DFT results

ScAl4N5 (space group Immm), -1.2% biaxial strain in the (001) plane | MACE-MPA-0 (machine-learned potential) | strain energy 4.249 meV per atom | mean biaxial stress (tension positive) -6.342 GPa
bct Sn (space group I4/mmm) | WC | cell volume per atom 26.4 Å³ per atom; vs observed: volume 29.51 Å³/atom (diffraction)
tetragonal Au-Ag compound Au3Ag (space group I4/mmm) | EAM (force field) | cell volume per atom 16.8 Å³ per atom
rhombohedral Mg-Rh-Cu-Ag compound Mg4RhCu2Ag (space group R-3m) | r2SCAN | density of electronic states g(E) within roughly 0.2 eV on either side of the Fermi level 0.352 states/eV per atom
trigonal platinum ruthenium fluoride PtRuF6 (space group P312) | optPBE-vdW | density of electronic states g(E) within roughly 0.2 eV on either side of the Fermi level 0.547 states/eV per atom | largest local spin magnetic moment μ_spin 0.068 μB
monoclinic manganese iron lead fluoride Mn3FePb2F12 (space group C2) | SevenNet-l3i5 (machine-learned potential) | bulk elastic modulus 63 GPa
orthorhombic C2H2N2S2 (space group Pbca), at 3 GPa | r2SCAN+D3(BJ)-ATM (remark: doubtful: the cells may differ in a second way, such as a distortion that only some of them made, so their differences needn't come from the stated change) | theoretical minimum vertical band gap 2.947 eV
PtSSe (space group P3m1), +0.5% uniaxial strain along [11-20] | rev-vdW-DF2 | cell volume per atom 19.3 Å³ per atom
CsCl-type RhHf | rSCAN | density of electronic states g(E) within roughly 0.2 eV on either side of the Fermi level 0.851 states/eV per atom | mean Fermi speed 5.859 10⁵ m/s
tetragonal CaTaNO2 (space group P4mm) | SCAN | cell volume per atom 13.4 Å³ per atom
rhombohedral lanthanum indium hydride LaInH6 (space group R-3m), on the lattice of LaRhH6 | HSE06 | density of electronic states g(E) within roughly 0.2 eV on either side of the Fermi level 0.048 states/eV per atom
hexagonal Ti-Co-Au compound Ti3Co2Au3 (space group P-62m), +2.25% shear strain between [11-20] and [0001] | LAK | theoretical energy gap 0.00 eV
trigonal hafnium titanium bismuth arsenide Hf3TiBi2As2 (space group P3m1) | HSEsol | theoretical energy gap 0.00 eV
triclinic GaB4As3PSb (space group P1), at 3 GPa | HSE06 | longest B bond length in the first coordination shell 2.263 Å | ΔV/V -2.282 %
Hf3S2Te4 (space group P3m1) | r2SCAN+rVV10 | cell volume per atom 27.9 Å³ per atom
orthorhombic oxygen (O) (space group Cmme) | DD-r2SCANH | theoretical energy gap 2.18 eV
orthorhombic rubidium lithium zirconium telluride Rb2Li2ZrTe4 (space group C222) | PET-MAD-S 1.6+D3(BJ) (machine-learned potential) | Voigt–Reuss–Hill shear modulus 8.33 GPa | Young's modulus (Voigt–Reuss–Hill average) 21.16 GPa | Hill-averaged Poisson ratio 0.270 | polycrystalline longitudinal sound velocity 2.502 km/s | polycrystalline transverse sound velocity 1.405 km/s | elastic Debye temperature θ_D 143.1 K
monoclinic magnesium gallium fluoride MgGaF5 (space group C2/c), -3.6% biaxial strain in the (100) plane | evGW0@r2SCAN | theoretical energy gap 10.89 eV
tetragonal calcium hafnium oxide Ca2HfO4 (space group I4/mmm) | HSE06 | cell volume per atom 14.1 Å³ per atom
Hf2ZrVN4 (space group Pmmm), at 6 GPa | HSE06 | density of electronic states g(E) within roughly 0.2 eV on either side of the Fermi level 0.187 states/eV per atom | spin polarisation of the electronic states near the Fermi level -17.43 % | largest local spin magnetic moment μ_spin 2.058 μB
monoclinic Na6AsPS8 (space group Pm) | r2SCAN | lattice parameter a 6.742 Å | unit cell dimension b 8.497 Å | unit-cell parameter c 7.323 Å | density ρ 1.981 g/cm³ | average nearest-neighbor distance 2.328 Å | ∠(a, c) of the conventional cell 90.45 °
trigonal Sr2CoZnO2Se2 (space group P3m1) | mBEEF | theoretical energy gap 0.97 eV
Cd4ZnS4Te (space group Imm2) | WC | theoretical minimum vertical band gap 0.581 eV
tetragonal In5N4P (space group I-4m2) | vdW-DF2 | cell volume per atom 19.1 Å³ per atom
orthorhombic lithium bismuth antimonide Li9BiSb2 (space group Immm), +0.75% biaxial strain in the (001) plane | HSE06 | theoretical minimum vertical band gap 1.152 eV | m_h* (harmonic average over directions) 0.260 m₀ | strain energy 0.556 meV per atom | mean biaxial stress (tension positive) 0.659 GPa
tetragonal NaCu2InTiSe4 (space group P-42m) | vdW-DF-cx (remark: doubtful) | m_h* (harmonic average over directions) 0.813 m₀
rhombohedral C3I3P3 (space group R-3c), at 3 GPa | rVV10 | m_e* 0.51 m₀
tetragonal NdCu2BiO2Se2 (space group P4mm) | r2SCAN+SOC | net magnetization 0.38 Bohr magnetons per atom
YLuZr6Cu4 (space group I4mm) | PBEsol | density of electronic states g(E) within roughly 0.4 eV on either side of the Fermi level 0.846 states/eV per atom | Voigt–Reuss–Hill shear modulus 43.87 GPa | Young's modulus (Voigt–Reuss–Hill average) 114.8 GPa | C11 143.0 GPa | C12 73.88 GPa | C13 81.04 GPa
tetragonal cesium gallium fluoride Cs3GaF6 (space group I4/mmm) | HSE06 | theoretical minimum vertical band gap 7.797 eV | median of the energy distribution of optical transitions 15.43 eV
tetragonal Np-Pt-Tl compound Np2Pt2Tl (space group P4/mbm) | PBEsol (remark: not the ground state) | cell volume per atom 21.5 Å³ per atom
Ag7Mg (space group Fmmm) | PET-OMAD-S (machine-learned potential) | cell volume per atom 16.8 Å³ per atom